When In2BaP2 (P21/m) is measured, the volume is 26.92 Å³/atom (90 K, diffraction). We ran DFT-LDA on hexagonal In2BaP2 [#194] and found that its volume is 27 Å³/atom.